DFT results

DFT-r2SCAN gives Se substituting for As in Ga4PAs2Sb (space group P-42m) (1 in 8) a cell parameter a of 5.761 angstrom, a lattice constant c of 5.747 angstrom, a doped-site bond distance d_avg, averaged over the 4 nearest neighbours of 2.586 angstrom and a volume change per atom of 1.312 %.
SevenNet-l3i5 (machine-learned potential) predicts that CuVO₃ (010) (space group Cm, monoclinic) (7.8 Å film) has a specific surface energy of 0.61 J/m².
M06-HF gives a Pb-on-Ba substitution in BaLa₂ZnO₅ (space group I4/mcm, tetragonal) (1 in 4) a calculated largest energy gap near the Fermi level of 11.61 eV and a calculated occupied-unoccupied gap of 11.61 eV. As measured, BaLa2ZnO5 (I4/mcm) has an optical gap of 4.7 eV (roughly, from a Tauc plot for an indirect gap, at an unstated temperature, by diffuse reflectance, on a powder).
r2SCAN+SOC predicts that MoRu6 (space group C2/m) has an average DOS within approximately ±0.2 eV of the Fermi level of 1.033 states/eV per atom.
r2SCAN+D3(BJ)-ATM gives diindium trioxide (112̄0) (space group R3̄, rhombohedral) (5.5 Å film) a specific surface energy of 1.39 J/m².
DFT-r2SCAN gives γ-gallium monoselenide (space group R3m, rhombohedral) a calculated largest energy gap near the Fermi level of 1.462 eV and a calculated occupied-unoccupied gap of 1.462 eV. In experiments on it, the band gap is 2.1 eV (Photoluminescence).
PET-OMat-S (machine-learned potential) gives CoPt₂Si₃ (space group P2₁/m, monoclinic) an incompressibility of 189 GPa.
SevenNet-0 (machine-learned potential) gives a neutral O interstitial in ScTiO (space group P4/nmm) (24-atom cell, from the pure elements) a ΔEf of -5.28 eV.
HISS predicts that clinopyroxene manganese metagermanate (001) (10.3 Å film) (remark: not the ground state) has a CBM depth below vacuum of 3.48 eV.
HISS predicts that Mg₂ZnN₂ (100) (space group C2/m, monoclinic) (13.9 Å film) has a calculated Eg of 2.08 eV.
DFT-r2SCAN predicts that Ca₃CrN₃ (001) (space group Cmcm, orthorhombic) (12.5 Å film) has an ionization energy of 3.09 eV.
DFT-PBEsol gives a neutral Pt vacancy (site 1 of 4) in Ca2Pt7ZnP3 (space group I-4m2) (26-atom cell) an average DOS within approximately ±0.4 eV of the Fermi level of 0.352 states/eV per atom.